DFT results

cubic double perovskite Sr2AlNbO6, aluminum antisite on the niobium site (AlNb); r²SCAN with HSE06 band edges; 0–0 transition energy for electron capture starting from charge state -1: 3.28 eV; lattice reorganization energy λ (e⁻ capture, initial q = -1): 0.98 eV; mean energy of the phonons coupled to electron capture by a center of charge -1: 61 meV; lower bound on the HR factor for electron capture at charge -1: 16.1; classical nonradiative multiphonon (NMP) barrier for electron capture in charge state -1: 1.34 eV; emission peak energy for radiative electron capture in charge state -1: 2.30 eV
rocksalt CaO (Fm-3m), lithium-for-calcium substitution (LiCa), in the growth that favours it most; r²SCAN with HSE06 band edges (remark: further charges may be stable); formation energy at the VBM for charge state +1: 2.37 eV; formation energy at the VBM for charge state 0: 1.68 eV; formation energy at the VBM for charge state -1: 2.57 eV
SrRhSi2(001) (P2_1/m), top layer Si, then Sr; r2SCAN; half the trace of the surface stress tensor (tensile positive): -0.4 N/m
MgCd3O4(100) (P-43m), top layer a half-occupied layer of Cd, then 2 O; r2SCAN; half the trace of the surface stress tensor (tensile positive): -0.8 N/m
nitratine (NaNO3) (R-3c), (0001) face, top layer a half-occupied layer of Na, then NO3; r2SCAN; Na surface-atom displacement along the outward normal, referenced to the slab center: -0.14 Å
3R-AgNiO2 (R-3m); r2SCAN; cell volume per atom: 11.3 Å^3/atom [expt.: volume 11.45 Å³/atom (diffraction)]
AgCuGa2Te2Se2 (C2), nitrogen-for-selenium substitution (NSe), in the growth that favours it most; r²SCAN+rVV10 with HSE06 band edges; formation energy at the VBM for charge state 0: 2.56 eV; formation energy at the VBM for charge state -1: 2.60 eV
Ba6ZnAl(101) (I4/mmm), top layer a half-occupied layer of Zn, then Ba; r2SCAN; half the trace of the surface stress tensor (tensile positive): 0.4 N/m
beta-Ga2O3, germanium-for-gallium substitution (GeGa); HSE06; total magnetization for charge state q = +1: 0 μ_B
m-ZrO2, tantalum–magnesium complex (TaZr–MgZr); HSE06 (remark: the host may rearrange around Mg_Zr–Ta_Zr(+2); shallow levels aren't counted); highest stable charge state: 2 e
alpha-GaN, tin–phosphorus complex (SnGa–PN); r2SCAN; lowest calculated energy vs. the NN pair (charge +1, separation 3.23 Å): -0.35 eV; lowest calculated energy vs. the NN pair (charge +1, separation 3.73 Å): -0.22 eV; lowest calculated energy vs. the NN pair (charge +1, separation 3.74 Å): -0.19 eV; lowest calculated energy vs. the NN pair (charge +1, separation 4.54 Å): -0.09 eV
orthorhombic Ca2Sn, boron-for-tin substitution (BSn), in the growth that favours it most; r²SCAN with HSE06 band edges; formation energy at the VBM for charge state 0: 1.97 eV; formation energy at the VBM for charge state -1: 2.09 eV